Computed values

Within r2SCAN meta-GGA, Mn2CoGa (Imm2) (remark: the magnetic order is undecided) is found to have a largest local moment of 3.54 Bohr magnetons, a saturation magnetization of 0.00 T, an abs(P(E_F)) of 0.00 % and a lowest energy among non-FM spin configurations, referenced to FM of -98 meV per magnetic atom. When Mn2CoGa (F-43m) is measured, the saturation moment per atom is 0.5125 μB (polycrystal, 5 K, SQUID VSM magnetisation).

Within the study of doping limits (r²SCAN+rVV10, against HSE06's band edges), Se₈S (C2, monoclinic) is found to have a p-type doping limit relative to the valence band maximum of -0.50 eV.

Within HSE06 hybrid DFT, calcium indium oxide (Ca₉In₂O₁₂) (Cmcm, orthorhombic) is found to have a computed electronic band gap of 4.19 eV.

strontium zinc telluride (SrZn₄Te₅) (P2₁3, cubic) was studied in HSE06 hybrid DFT, where its computed electronic band gap equals 2.20 eV.